compound; space group; functional; remark; energy of formation [eV per atom]; lab value
La₂Rh₂AlSi; P4mm; DFT-r2SCAN; -; -0.92; -
PdCuPO; P4/nmm; WC; doubtful: it includes the strain energy of another functional's geometry; -0.31; -
ZrNiSi₄; R3̄m; DFT-PBEsol; -; -0.49; -
CuSn₂As₃; Cc; vdW-DF3-opt2; doubtful: it includes the strain energy of another functional's geometry; -0.03; -
Ag₂Sb; C2/c; DFT-PBEsol; -; 0.08; -
LiAgTe; Cmme; DFT-PBEsol; -; -0.42; -
D022 titanium trialuminide; I4/mmm; DFT-HSE06; doubtful: it includes the strain energy of another functional's geometry; -0.44; formation enthalpy = -147.7 kJ/mol (298 K, direct reaction calorimetry)
PtAu; R3̄m; DFT-PBEsol; -; 0.03; -
Cu₃Sn; I4/mmm; DFT-PBEsol; -; 0.02; Cu3Sn (orthorhombic Cu3Ti type, Pmmn): formation enthalpy = -32.8 kJ/mol
ordered MgS₀.₅Se₀.₂₅Te₀.₂₅; I4̄2m; r2SCAN+rVV10; -; -1.44; -
ordered Cd₀.₈Hg₀.₂Se₀.₄Te₀.₆; R3m; DFT-r2SCAN; -; -0.54; -
Mg2SiGeO6; C2/m; SCAN+rVV10; -; -2.64; -